Computed values

Compound, Space group, System, Method, Remark, Volume per atom [Å³/atom], measured
AlScIn2N4, P3m1, -, GGA-PBEsol, -, 13.9, -
V6BC3, Amm2, -, r²SCAN, -, 9.3, -
SrCd3O4, Pm-3m, -, PET-OMat-S (machine-learned potential), -, 14.7, -
Cd2MgBaO4, P4/mmm, -, MACE-MPA-0 (machine-learned potential), -, 15.6, -
SnHfSSe3, P3m1, "biaxial ε_∥ = +2%, (0001) plane", r²SCAN+D3(BJ), -, 25.5, -
MnZnSe2, C2/m, -1% biaxial strain in the (001) plane, GGA-PBEsol, -, 18.4, -
hcp zirconium, -, -, PET-MAD-S 1.6 (machine-learned potential), -, 23.6, volume 23.28 Å³/atom (diffraction)
Ru3YSi2, P6/mmm, "biaxial ε_∥ = -1.5%, (11-20) plane", GGA-PBEsol, -, 15.5, -
Ge2In2STe4, Cm, -, LDA, -, 27.0, -
rutile iridium oxide, -, [001] axis strained uniaxially by +1%, PET-OMAD-S (machine-learned potential), -, 10.6, unstrained IrO2 (P42/mnm): volume 10.68 Å³/atom (diffraction)
SbGaPAs, R3m, -, PET-MAD-S 1.6 (machine-learned potential), -, 28.2, -
NiCoB, Fmmm, "biaxial ε_∥ = -3.6%, (100) plane", GGA-PBEsol, -, 8.1, -
NiCoSi4, P4/mmm, "biaxial ε_∥ = -3.6%, (001) plane", revPBE, -, 12.8, -
Ni5Pd3Si8, Pm, "biaxial ε_∥ = +1.5%, (010) plane", GGA-PBE, -, 13.4, -
Hg4CdMgO6, P3m1, -, GGA-PBEsol, -, 16.3, -
In3Al3AsSb5, Pmm2, +2% biaxial strain in the (001) plane, MACE-MPA-0+D3(BJ) (machine-learned potential), -, 30.9, -
Nb6TaN7, R-3, -, GGA-PBEsol, -, 10.5, -
Sn3C2Ge, I-4m2, +1.5% uniaxial strain along [110], GGA-PBE, -, 20.3, -
rutile tantalum dioxide, P42/mnm, -, LAK, -, 12.0, TaO2 (I41/a): volume 11.31 Å³/atom (diffraction)
ordered Sc0.5In0.5N, R-3m, "biaxial ε_∥ = +1%, (0001) plane", PET-OMAD-S (machine-learned potential), -, 12.0, -
wurtzite AgBr, P63mc, -, GFN1-xTB (tight binding), -, 31.6, AgBr (Fm-3m): volume 24.07 Å³/atom (diffraction)
CrBr2 (chromium(II) bromide), C2/m, -, PBE+D3(BJ), not the ground state, 26.1, -
BaTiO3, Amm2, +3% uniaxial strain along [010], PET-OMat-S (machine-learned potential), -, 14.0, unstrained BaTiO3 (Amm2): volume 12.85 Å³/atom (diffraction)
B1 hafnium nitride, -, -, GGA-PBEsol, -, 11.4, volume 11.53 Å³/atom (diffraction)